DFT results

We ran r²SCAN on Cu5NiSn2 (Pmm2) (-1.2% uniaxial strain along [001]) and found that its average volume per atom is 13.7 Å³/atom.
When cubic Co2InGe (Fm-3m) is calculated with PET-OMat-S (machine-learned potential), the average volume per atom is 14.0 Å³/atom.
When LiRhIn2 (Fm-3m) is calculated with PBE, the bulk modulus is 90 GPa.
When MgScSe2I (I-4m2) (at 3 GPa) is calculated with LDA (remark: without LO-TO splitting), the highest phonon wavenumber at q = 0 (without LO–TO splitting) is 338 cm⁻¹.
We ran PBE on tetragonal GeWO5 (I4mm) (P = 4 GPa) and found that its average volume per atom is 16.1 Å³/atom.
When cubic EuNiGa3 (Pm-3m) is calculated with PBE+U, the average volume per atom is 18.4 Å³/atom.
When cubic cesium germanium trichloride (Pm-3m) is calculated with AM05, the reciprocal of the direction-averaged inverse hole effective mass is 0.083 m₀.
When cubic AuIn3 (Pm-3n) is calculated with PET-OMat-S (machine-learned potential), the formation energy from the elements is -0.04 eV per atom.
We ran PBE on monoclinic SnSiGe2 (Pm) (ordered, space group Pm, 44% unlike pairs) and found that its formation energy from the elements is 0.08 eV per atom.
We ran HSE06 on a 2D sheet of Si (silicon) and found that its theoretical E_gap is 0.00 eV.
When Cs2RbF3 (I4/mmm) (-1.2% biaxial strain in the (110) plane) is calculated with MACE-MPA-0 (machine-learned potential), the strain energy is 1.195 meV per atom and the mean in-plane normal stress in the tension-positive convention is -0.619 GPa.
We ran PBE on monoclinic SiGeO4 (P2_1) (biaxially strained by -3% in the (001) plane) and found that its unit-cell edge length a is 4.890 Å, its cell parameter along the b axis is 8.280 Å, its lattice parameter c is 5.167 Å, its density ρ is 2.967 g/cm^3, its ⟨dNN⟩ is 1.646 Å and its shortest Si–neighbor distance in the first coordination shell is 1.613 Å.
When LiPt7 (Fm-3m) (+1.6% uniaxial strain along [110]) is calculated with r²SCAN, the density of states within about 0.2 eV of the Fermi energy is 1.077 states/eV per atom, the strain energy is 2.465 meV per atom and the uniaxial stress (tension positive) is 3.218 GPa.
We ran LAK on orthorhombic AlB2N3 (Fmm2) and found that its conduction-band effective mass is 0.65 m₀.
When a 2D sheet of Al2SeS (at the lattice parameters of Ga2SeS) is calculated with PBEsol, the ⟨dNN⟩ is 2.354 Å, the separation of the outermost nuclei along the surface normal is 4.995 Å and the average Al-site bond length (4 nearest neighbors) is 2.435 Å.
We ran PBEsol+D3(BJ) on wurtzite indium nitride (P6_3mc) (+3% strain applied along the [0001] axis) (remark: without LO-TO splitting) and found that its highest phonon wavenumber at q = 0 (without LO–TO splitting) is 571 cm⁻¹. In the lab, InN (F-43m) shows a highest zone-centre phonon of 457 cm⁻¹ (film, Raman scattering).
We ran PET-OMAD-S (machine-learned potential) on rhombohedral Ge7Si3 (R3m) (-3% strain applied along the [11-20] axis) and found that its strain energy is 7.429 meV per atom and its uniaxial stress (tension positive) is -3.668 GPa.
We ran PBE+D3 on monoclinic GeSiN2O (Cc) (ordered, space group Cc, 71% unlike pairs) (remark: doubtful: it includes the strain energy of another functional's geometry) and found that its energy relative to the P21 ordering is -2.001 meV per atom.
We ran HSE06@PBE on rhombohedral Ge3Si3N8 (R3) (-1.2% strain applied along the [0001] axis) and found that its theoretical smallest valence-to-conduction band gap at the same k-point is 4.714 eV.
We ran HSE03 on a 2D sheet of WSe2 (tungsten diselenide) (at the lattice parameters of WS2) and found that its E_vac − E_CBM is 3.44 eV.
We ran vdW-DF-C09 on cubic MnCoAlSi (F-43m) (+1.5% strain applied along the [111] axis) (remark: doubtful) and found that its density of states within about 0.2 eV of the Fermi energy is 0.752 states/eV per atom.
When rhombohedral BiSbSe2Te (R3m) is calculated with PET-OMat-S+D3(BJ) (machine-learned potential), the formation energy from the elements is -0.25 eV per atom.
When tetragonal SnF2 (stannous fluoride) (P4_12_12) (starting from the P41212 structure) is calculated with PBE (remark: doubtful), the lattice parameter c is 8.465 Å, the ⟨dNN⟩ is 2.136 Å and the min. NN distance for Sn is 2.136 Å.
We ran r²SCAN on trigonal B5AlSb6 (P3m1) and found that its density of states within about 0.4 eV of the Fermi energy is 0.075 states/eV per atom.